DFT results

Lu$_4$Ge$_3$ in I-43d, P = 1.5 GPa; r²SCAN (remark: doubtful: the average over energy may be far from the value at the Fermi level itself, and can even change the other way); electronic density of states near the Fermi level (within about 0.4 eV) 0.330 states/eV per atom
PuIn2 in Cmmm, +2.25% biaxial strain in the (100) plane; TASK (remark: not the ground state); electronic density of states near the Fermi level (within about 0.4 eV) 1.455 states/eV per atom; highest spin magnetic moment among all atomic sites 5.630 μ_B
Zr$_4$Ta$_2$SiC$_4$ in C2/m, P = 4 GPa; r²SCAN; electronic density of states near the Fermi level (within about 0.4 eV) 0.313 states/eV per atom
Sc$_3$Hf$_2$TiIr$_6$ in Cmmm; r²SCAN; electronic density of states near the Fermi level (within about 0.4 eV) 0.548 states/eV per atom
Mo$_5$Ge$_3$ in I4/mcm, [100], [001] shear strain component = +1.5%; HSE; electronic density of states near the Fermi level (within about 0.4 eV) 0.482 states/eV per atom; ΔE vs. the undeformed cell 1.028 meV/atom; σ$_{shear}$ 1.482 GPa
LaCrO4 (lanthanum chromate(V)) in I4_1/a, spin-unpolarized; vdW-DF-cx; electronic density of states near the Fermi level (within about 0.4 eV) 0.753 states/eV per atom
hexagonal Mn$_5$Ge$_3$ in P6$_3$/mcm, ε$_{biax}$ = -1.2% in the (0001) plane; GGA-PBEsol; electronic density of states near the Fermi level (within about 0.4 eV) 0.848 states/eV per atom; spin polarization near the Fermi level -5.53 %; highest spin magnetic moment among all atomic sites 2.793 μ_B; ΔE vs. the undeformed cell 5.156 meV/atom; ⟨σ$_∥$⟩ (tension positive) -4.921 GPa [experimental value: unstrained Mn5Ge3 (hexagonal D8_8 Mn5Si3-type, P63/mcm): ordered moment 2.6 μB (for Mn, magnetometry)]
orthorhombic Cr$_2$B; r²SCAN; electronic density of states near the Fermi level (within about 0.4 eV) 0.753 states/eV per atom